Simulation summary

In the lab, BaSiN2 (Cmce) shows an optical gap of 4.1 eV (roughly, at an unstated temperature). tetragonal BaSiN2 [#122] was studied in HSE12, where its computed energy band gap equals 3.67 eV.